Compound; Symmetry; lab value; Method; Remark; Highest-frequency Γ mode without LO–TO splitting [cm⁻¹]
AlSnO(BO3); Pnma; -; r²SCAN; without LO-TO splitting; 1378
trigonal Li2BaMg(PO4)2; P-3, trigonal; -; r²SCAN; without LO-TO splitting; 1079
celestine (strontium sulfate); -; highest zone-centre phonon 1190 cm⁻¹ (295 K, Raman spectroscopy); r²SCAN; "has imaginary modes; without LO-TO splitting"; 1245
rhombohedral Lu6WO12; R-3, rhombohedral; -; r²SCAN; without LO-TO splitting; 806
orthorhombic PdPtS2; Pmna, orthorhombic; -; r²SCAN; without LO-TO splitting; 447
tetragonal strontium hydride chloride; P4/nmm, tetragonal; -; r²SCAN; without LO-TO splitting; 969
tetragonal BaAg2Ge2; I4/mmm, tetragonal; -; r²SCAN; without LO-TO splitting; 193
tetragonal Os(NH3)4(NO)Cl3; I4mm, tetragonal; -; r2SCAN+rVV10; "has imaginary modes; without LO-TO splitting"; 3515